We ran MACE-MPA-0 (machine-learned potential) on TiNi2In (Fm-3m, No. 225) (-0.75% biaxial strain parallel to (001)) and found that its volume per atom is 14 A^3/atom.

In the lab, Si3N4 (P63/m) shows a volume of 10.39 Å³/atom (200 K, diffraction). We ran r²SCAN on willemite-II silicon nitride and found that its volume per atom is 10 A^3/atom.

We ran EAM (force field) on PdAu (P4/nmm, No. 129) and found that its volume per atom is 16 A^3/atom.

We ran GFN1-xTB (tight binding) on Co3NiSi4 (R3, No. 146) and found that its volume per atom is 12 A^3/atom.

When wurtzite SiGe (P6_3mc, No. 186) is calculated with PBEsol, the volume per atom is 21 A^3/atom.

As measured, unstrained GaN (P63mc) has a volume of 11.52 Å³/atom (diffraction). We ran PBE on wurtzite GaN (P63mc) (+1.5% biaxial strain in the (0001) plane) and found that its volume per atom is 12 A^3/atom.

Experimentally, WN (P-6m2) has a volume of 10.23 Å³/atom (diffraction). We ran PBE on WN (tungsten mononitride) (P6_3/mmc, No. 194) and found that its volume per atom is 10 A^3/atom.

We ran LDA on TiMo7 (C2/m, No. 12) (under uniaxial strain of -1% in the [001] direction) and found that its volume per atom is 15 A^3/atom.

We ran PBE+D3(BJ) on Ti2VS4Se2 (P3m1, No. 156) (-2% biaxial strain parallel to (0001)) and found that its volume per atom is 18 A^3/atom.

When In4Al2P3Sb2As (Cm, No. 8) is calculated with PET-OMAD-S (machine-learned potential), the volume per atom is 27 A^3/atom.

When WMo3 (P4/mmm, No. 123) is calculated with PET-OMat-S (machine-learned potential), the volume per atom is 16 A^3/atom.

When RhCo11 (Pmm2, No. 25) (under 5 GPa) is calculated with PBEsol, the volume per atom is 10 A^3/atom.